DFT results

formula, space group, method, result, observed
ZrW2O8, P-31c, r2SCAN meta-GGA, calculated minimum vertical gap between the valence and conduction bands 3.92 eV, ZrW2O8 (P213): optical gap = 4.0 eV (at an unstated temperature)
tetragonal SnBaTl2Te4, P-42_1c, HSE06 hybrid DFT, calculated minimum vertical gap between the valence and conduction bands 1.10 eV; calculated band gap with SOC 0.65 eV, -
Cs2In2TeS3, C2/c, HSE06 hybrid DFT, calculated minimum vertical gap between the valence and conduction bands 2.42 eV, -
monoclinic AlCa2SbO6, P2_1/c, HSE06 hybrid DFT, calculated minimum vertical gap between the valence and conduction bands 5.24 eV; calculated band gap with SOC 5.15 eV, -
Ga2O3, Ia-3, HSEsol, calculated minimum vertical gap between the valence and conduction bands 4.58 eV; theoretical density 6.42 g/cc; decomposition energy (negative if stable) 29 meV atom⁻¹, "Ga2O3 (α, R-3c): density = 6.44 g/cm³ (X-ray density); Ga2O3 (β, monoclinic, C2/m): smallest direct gap = 4.76 eV"
monoclinic MgCuKSiS4, Pc, r2SCAN meta-GGA, calculated minimum vertical gap between the valence and conduction bands 2.59 eV, -
monoclinic GaCdAgTe3, Cm, HSE06 hybrid DFT, calculated minimum vertical gap between the valence and conduction bands 0.75 eV, -
stannite CuZn2GaSe4, I-42m, HSE06 hybrid DFT, calculated minimum vertical gap between the valence and conduction bands 1.80 eV, -
FeSeS, P213, HSE06 hybrid DFT, calculated minimum vertical gap between the valence and conduction bands 1.78 eV, -
triclinic Mn2Ni3Mg8O13, P-1, r2SCAN+U, calculated minimum vertical gap between the valence and conduction bands 2.90 eV, -
trigonal PbGe2O6, P-31m, r2SCAN+rVV10, calculated minimum vertical gap between the valence and conduction bands 0.81 eV, -
monoclinic VBiCs2O6, P2_1/m, HSE06 hybrid DFT, calculated minimum vertical gap between the valence and conduction bands 3.28 eV, -
rhombohedral BiTlO3, R3c, HSE06 hybrid DFT, calculated minimum vertical gap between the valence and conduction bands 2.85 eV; calculated band gap with SOC 2.73 eV; theoretical density 9.75 g/cc; decomposition energy (negative if stable) 36 meV atom⁻¹, -
triclinic NiTlCs2O3, P-1, r2SCAN+U, calculated minimum vertical gap between the valence and conduction bands 1.66 eV; calculated band gap with SOC 1.60 eV, -
B3 ZnO, -, HSE06 hybrid DFT, calculated minimum vertical gap between the valence and conduction bands 2.38 eV; theoretical density 5.66 g/cc; decomposition energy (negative if stable) 11 meV atom⁻¹, band gap = 3.27 eV (zinc blende); ZnO (P63mc): density = 5.66 g/cm³ (300 K)
monoclinic Ga3TlO6, Cm, HSE06 hybrid DFT, calculated minimum vertical gap between the valence and conduction bands 2.67 eV; calculated band gap with SOC 2.66 eV; theoretical density 7.17 g/cc; decomposition energy (negative if stable) 56 meV atom⁻¹, -
Nowotny–Juza ZnLiAs, -, HSE06 hybrid DFT, calculated minimum vertical gap between the valence and conduction bands 1.59 eV, "band gap = 1.51 eV (300 K, optical absorption edge)"
monoclinic Zn3SeS2, Cc, HSE06 hybrid DFT, calculated minimum vertical gap between the valence and conduction bands 2.99 eV; calculated band gap with SOC 2.93 eV, -
trigonal Tl4Ge8S3, P-3m1, HSE06 hybrid DFT, calculated minimum vertical gap between the valence and conduction bands 0.76 eV, -
tetragonal BeMg4Se5, I-4, HSE06 hybrid DFT, calculated minimum vertical gap between the valence and conduction bands 3.79 eV, -
monoclinic ScBiCa2Ge2O9, P2_1/c, r2SCAN meta-GGA, calculated minimum vertical gap between the valence and conduction bands 3.99 eV, -
Si3B2C6, R-3c, HSE06 hybrid DFT, calculated minimum vertical gap between the valence and conduction bands 2.61 eV; theoretical density 2.70 g/cc; decomposition energy (negative if stable) 493 meV atom⁻¹, -
monoclinic SnZrO4, P2/c, HSE06 hybrid DFT, calculated minimum vertical gap between the valence and conduction bands 5.42 eV, -
CrZrSbO6, P-31c, r2SCAN+U, calculated minimum vertical gap between the valence and conduction bands 2.88 eV; calculated band gap with SOC 2.79 eV, -
tetragonal CdZnC2N4, I-42d, HSE06 hybrid DFT, calculated minimum vertical gap between the valence and conduction bands 3.70 eV, -
rhombohedral SnBi2Pb2Te2Se2S2, R-3m, HSE06+D3, calculated minimum vertical gap between the valence and conduction bands 0.35 eV; theoretical density 7.74 g/cc; decomposition energy (negative if stable) 25 meV atom⁻¹, -
cubic Ag2LiRb3Si3Te9, P2_13, HSE06 hybrid DFT, calculated minimum vertical gap between the valence and conduction bands 2.24 eV, -
tetragonal CdSi5As2, P-4m2, r2SCAN+rVV10, calculated minimum vertical gap between the valence and conduction bands 0.10 eV, -
monoclinic TaLaO4, C2/c, HSEsol, calculated minimum vertical gap between the valence and conduction bands 5.76 eV; calculated band gap with SOC 5.58 eV; theoretical density 7.93 g/cc; decomposition energy (negative if stable) 9 meV atom⁻¹, -
rhombohedral GaSe, R-3m, HSE06 hybrid DFT, calculated minimum vertical gap between the valence and conduction bands 2.61 eV; theoretical density 3.54 g/cc, GaSe (hexagonal layered): smallest direct gap = 2.2 eV; GaSe (hexagonal): density = 5.03 g/cm³ (300 K)
SnS, P213, HSE06 hybrid DFT, calculated minimum vertical gap between the valence and conduction bands 1.43 eV, "SnS (orthorhombic layered, Pnma): smallest direct gap = 1.33 eV (single crystal, 300 K, spectroscopic ellipsometry)"
MgNb2O4, Pnnm, HSE06 hybrid DFT, calculated minimum vertical gap between the valence and conduction bands 2.24 eV, -